First-principles data

Al6InP4As3 (R3m), neutral interstitial H atom (H(i)), 42-atom cell by r2SCAN → largest atomic shift in the host crystal 0.319 Å
YTlSeTe (P-6m2), neutral Se vacancy, 32-atom cell, from the pure elements by WC (remark: doubtful: it includes the strain energy of another functional's geometry) → formation energy 4.28 eV
Sn2AuAgSc2S8 (Imm2) by r2SCAN (remark: doubtful: the gap is so narrow that the bands may be inverted) → electron effective mass 0.20 m₀
Ru4Co2Ge2Si (Amm2) by optPBE-vdW → volume 13.5 Å^3/atom
D022 TaNi3 (I4/mmm) by r2SCAN → volume 12.0 Å^3/atom [experiment: volume 12.26 Å³/atom (diffraction)]
Al3N2As (P63mc), Zn substituting for Al (next to 4 N), 1 in 24 by LDA → near-Fermi-level density of states (DOS, window half-width ≈ 0.4 eV) 0.094 states/eV per atom
Pt6Cr2B (Fm-3m), (111) face, 4.6 Å film by r2SCAN → E_surf 1.66 J/m2
Ti2VS3 (P6322) by PBEsol → near-Fermi-level density of states (DOS, window half-width ≈ 0.4 eV) 0.637 states/eV per atom, mixing energy relative to TiS and VS in the P63/mmc structure 2.497 meV atom⁻¹
Sn4AuIr (P4/mmm), (101) face, 7.5 Å film by PET-OMat-S (machine-learned potential) → E_surf 0.43 J/m2
PtCaGe (Imm2), (100) face, 8.6 Å film by HSE06 (remark: doubtful: it includes the strain energy of another functional's geometry) → E_surf 1.10 J/m2
Zn5SeTe4 (Cm), (010) face, 6.4 Å film by BEEF-vdW → CBM depth below vacuum 3.73 eV
Ga3In2P4As (Cm), (010) face, 4.0 Å film by HISS+SOC → calculated E_g (direct) 2.839 eV